DFT results

With PET-MAD-S 1.6 (machine-learned potential), we obtain for PdCuSnSb (No. 156) (remark: without LO-TO splitting) a highest zone-center phonon frequency of 219 cm-1.
Calculations on rock-salt TaC (Fm-3m) (+1% biaxial strain in the (001) plane, other dimensions held) with PBEsol (remark: without LO-TO splitting) yield a highest zone-center phonon frequency of 564 cm-1.
With MACE-MPA-0 (machine-learned potential), we obtain for Ta2HfC3 (No. 139) (remark: without LO-TO splitting) a highest zone-center phonon frequency of 640 cm-1.
Calculations on Si2GeSn (No. 25) (+1.5% (001) biaxial strain) with rev-vdW-DF2 (remark: without LO-TO splitting) yield a highest zone-center phonon frequency of 416 cm-1.
With PBEsol, we obtain for K2PtBr4 (No. 123) (remark: without LO-TO splitting) a highest zone-center phonon frequency of 236 cm-1. In experiments on it, the highest zone-centre phonon is 232 cm⁻¹ (vibrational spectroscopy).
Calculations on Ti2HfCN2 (No. 156) with PET-OMat-S (machine-learned potential) (remark: without LO-TO splitting) yield a highest zone-center phonon frequency of 628 cm-1.
With PBE, we obtain for α-Sn (Fd-3m) (-3% biaxial strain in the (001) plane) (remark: without LO-TO splitting) a highest zone-center phonon frequency of 182 cm-1. Experimentally, Sn (alpha-Sn, diamond structure, Fd-3m) has a highest zone-centre phonon of 197 cm⁻¹ (film, Raman spectroscopy).
With LDA, we obtain for half-Heusler NbRuSb (F-43m) (remark: without LO-TO splitting) a highest zone-center phonon frequency of 238 cm-1.
Calculations on fluorite-type LuH2 (Fm-3m) with PET-OMAD-S (machine-learned potential) (remark: without LO-TO splitting) yield a highest zone-center phonon frequency of 1192 cm-1. As measured, it has a highest zone-centre phonon of 1200 cm⁻¹ (powder, Raman spectroscopy).
Calculations on AlB2-type NbB2 (No. 191) (uniaxially strained by -0.5% along [0001]) with MACE-MPA-0 (machine-learned potential) (remark: without LO-TO splitting) yield a highest zone-center phonon frequency of 753 cm-1.
With PET-OMat-S (machine-learned potential), we obtain for B1 LaSe (+1.5% (001) biaxial strain) (remark: without LO-TO splitting) a highest zone-center phonon frequency of 179 cm-1.
Calculations on IrCuAl2 (No. 123) with LDA (remark: without LO-TO splitting) yield a highest zone-center phonon frequency of 407 cm-1.